Simulation summary

Fe-Co compound Fe6Co in I4/mmm by r2SCAN → volume per atom 11.6 A^3/atom
Li2PuF6 (lithium plutonium fluoride) in P-31m by r2SCAN+U → volume per atom 11.9 A^3/atom
RbIn2PuI6 (rubidium indium plutonium iodide) in R3 by r2SCAN+rVV10 → volume per atom 46.6 A^3/atom
KNaS3 (potassium sodium sulfide) in Cmc2_1 by r2SCAN+rVV10 → volume per atom 24.7 A^3/atom
Bi4V2O11 (bismuth vanadium oxide) in C2 by r2SCAN → volume per atom 13.8 A^3/atom
Sr4Au5Ge2 in P2/m by r2SCAN → volume per atom 25.8 A^3/atom
TlNi2S3 (thallium nickel sulfide) in R-3m by r2SCAN → volume per atom 19.5 A^3/atom
Ra4Mn3CmO12 in R-3m by r2SCAN+U → volume per atom 14.6 A^3/atom
Rb2NaCrH6 (rubidium sodium chromium hydride) in Fm-3m by r2SCAN → volume per atom 14.6 A^3/atom
Li4Sc3NpTe8 (lithium scandium neptunium telluride) in R-3m by r2SCAN+rVV10 → volume per atom 26.8 A^3/atom
Hf-Zn-Al compound Hf2ZnAl3 in R-3m by r2SCAN → volume per atom 16.8 A^3/atom
In2Nb3Se4S2 in P-6m2 by r2SCAN+rVV10 → volume per atom 21.7 A^3/atom
Ba2InReO6 (barium indium rhenium oxide) in Fm-3m by r2SCAN → volume per atom 14.0 A^3/atom
cubic KSbF6 by r2SCAN → volume per atom 16.3 A^3/atom
YIrC (yttrium iridium carbide) in P4_2/mmc by r2SCAN → volume per atom 16.6 A^3/atom
Ti-Sn compound Ti3Sn in I4/mmm by r2SCAN → volume per atom 18.2 A^3/atom
PbAcCu2F8 (lead actinium copper fluoride) in I-4 by r2SCAN+U → volume per atom 15.6 A^3/atom
K2Ag2TeSe4 in C2/m by r2SCAN+rVV10 → volume per atom 26.3 A^3/atom
Ca3CdCl8 in R-3m by r2SCAN+rVV10 → volume per atom 26.7 A^3/atom
Y-Rh-Pd-Sn compound Y3Rh2PdSn3 in P-62m by r2SCAN → volume per atom 21.2 A^3/atom
triple perovskite NaBa3Ir2O9 in P6_3/mmc by r2SCAN → volume per atom 14.5 A^3/atom; vs measured: volume = 14.50 Å³/atom (diffraction)
MgTi3Ni4 in R-3m by r2SCAN → volume per atom 13.5 A^3/atom
Ba4PbCl10 (barium lead chloride) in R-3m by r2SCAN+rVV10 → volume per atom 31.4 A^3/atom
Y2O3 in R-3c by r2SCAN → volume per atom 14.6 A^3/atom; vs measured: Y2O3 (Ia-3): volume = 14.90 Å³/atom (295 K, diffraction)
Ba-Ag-Au compound Ba6Ag2Au in P2_1/c by r2SCAN → volume per atom 46.8 A^3/atom
RbEuPS4 in P21/m by r2SCAN+rVV10 → volume per atom 25.8 A^3/atom
Sb4Se3 in R-3m by r2SCAN+rVV10 → volume per atom 28.4 A^3/atom
Mo2Ru6B (molybdenum ruthenium boride) in Fm-3m by r2SCAN → volume per atom 13.3 A^3/atom
Cs2AuF (cesium gold fluoride) in Pnma by r2SCAN+rVV10 → volume per atom 34.2 A^3/atom
C15H17IO3 in P-1 by r2SCAN+rVV10 → volume per atom 9.3 A^3/atom
NaNpSeS in R3m by r2SCAN+rVV10 → volume per atom 25.9 A^3/atom
K2Tl2S3 (potassium thallium sulfide) in C2/m by r2SCAN+rVV10 → volume per atom 31.9 A^3/atom